[DFT-r2SCAN] MgSn₆O₁₂ (R-3, rhombohedral): net spin moment = 0.00 μB/atom
[AMSET without the carriers' screening of phonons (r²SCAN's bands fitted to HSE06's, with spin-orbit coupling)] CsCuO (Cmcm, orthorhombic), temperature: 300, bands: hse06, carriers: holes, doping: 19: AMSET-calculated hole mobility μh at 300 K = 4 cm²/Vs, AMSET hole mobility along the second-best axis at 300 K = 1 cm²/Vs, POP share of the total hole scattering rate at 300 K (pure crystal) = 98 %, polar optical phonon scattering rate of holes in the pure crystal at 300 K = 536.6 per ps, hole mobility at p = 10¹⁹ cm⁻³ and 300 K (AMSET) = 3 cm²/Vs, hole conductivity σp from AMSET (10¹⁹ holes/cm³, 300 K) = 5 S/cm
[an index that was given by hand] Ca₃Pd₂O₆ (C2/c, monoclinic), gap: HSE06, wavelength: 193, period: 100, width: 30, height: 150 (remark: with an index that was given by hand): wire-grid polarizer extinction ratio at 193 nm = 49.6 dB, transmittance of the wire-grid polariser at a wavelength of 193 nm = 27 %, Re(ñ) of the film at 193 nm = 2.21, extinction coefficient κ of the film at a wavelength of 193 nm = 1.21
[r²SCAN, from the optical spectrum] CuW₂O₆ (R32, rhombohedral): plasma frequency of the conduction electrons = 4.03 eV
[DFT-r2SCAN] TlBiTiSnO6 (R3m): calculated density = 8.20 g/cc, energy above the lowest-energy combination of other phases = 96 meV per atom, atomization energy per atom = 4.86 eV/atom
[r²SCAN+rVV10] CuBe₂BS₄ (Pmn2₁, orthorhombic), (100) face: surface energy = 0.70 J/m²
[DFT-HSE06] InGa5N6 (R3): V/N = 12.0 Å^3/atom
[r²SCAN+D4] copper monotelluride (P4/nmm, tetragonal): formation enthalpy = -0.06 eV/atom [experiment: CuTe (Pmmn): formation enthalpy -23.5 kJ/mol (give or take 0.016, at 298 K, from the electromotive force of cells)]